At the rev-vdW-DF2 level, ScAsSe2Te2 in P-6m2 shows an electronic DOS in a window of about ±0.2 eV centered on the Fermi energy of 0.763 states/eV per atom.
According to r2SCAN, YAu2Tl in Fm-3m has an electronic DOS in a window of about ±0.2 eV centered on the Fermi energy of 0.425 states/eV per atom and a ⟨vF⟩ of 8.901 10⁵ m/s.
At the PBE level, Co2B in I4/mcm (+3% biaxial strain in the (001) plane, other dimensions held) shows an electronic DOS in a window of about ±0.2 eV centered on the Fermi energy of 1.161 states/eV per atom, a spin polarization near EF of -57.52 %, a largest single-site spin moment (m_max) of 1.179 μB and an average in-plane stress (σxx + σyy)/2 (tensile > 0) of 15.79 GPa. Experiment gives unstrained Co2B (tetragonal CuAl2-type, I4/mcm) an ordered moment of 0.8 μB (for Co).
According to PBE+D3(BJ), MgCdSn2Se4 in Cmmm (+1.6% uniaxial strain along [001]) has an electronic DOS in a window of about ±0.2 eV centered on the Fermi energy of 0.143 states/eV per atom.
At the PBE level, AlCu in Pm-3m (8 GPa) shows an electronic DOS in a window of about ±0.2 eV centered on the Fermi energy of 0.308 states/eV per atom.
At the PBEsol level, Y2AlP3 in P-6m2 shows an electronic DOS in a window of about ±0.2 eV centered on the Fermi energy of 0.204 states/eV per atom.
According to PBE+SOC, SnGe9 in Imm2 has an electronic DOS in a window of about ±0.2 eV centered on the Fermi energy of 0.027 states/eV per atom.
At the AM05 level, La2NiTiO6 in P4/mmm shows an electronic DOS in a window of about ±0.2 eV centered on the Fermi energy of 0.202 states/eV per atom.
According to PW91, Hf4ZrCN4 in R3m has an electronic DOS in a window of about ±0.2 eV centered on the Fermi energy of 0.314 states/eV per atom.
According to LAK, titanium monosulphide in P6_3/mmc (ε = +3% along [11-20], all other strain components zero) has an electronic DOS in a window of about ±0.2 eV centered on the Fermi energy of 0.669 states/eV per atom, an E(ε) − E(0) of 7.081 meV/atom and a tension-positive uniaxial stress of 5.182 GPa.
According to PBEsol, Zr4CN3 in Pm-3m has an electronic DOS in a window of about ±0.2 eV centered on the Fermi energy of 0.298 states/eV per atom, a G_VRH of 166.3 GPa, an E_VRH of 411.8 GPa, a single-crystal elastic constant C11 of 548.6 GPa, a single-crystal elastic constant C12 of 119.0 GPa and a single-crystal elastic constant C44 of 140.0 GPa.
According to r2SCAN, Nb4TaC2N3 in P-6m2 has an electronic DOS in a window of about ±0.2 eV centered on the Fermi energy of 0.408 states/eV per atom.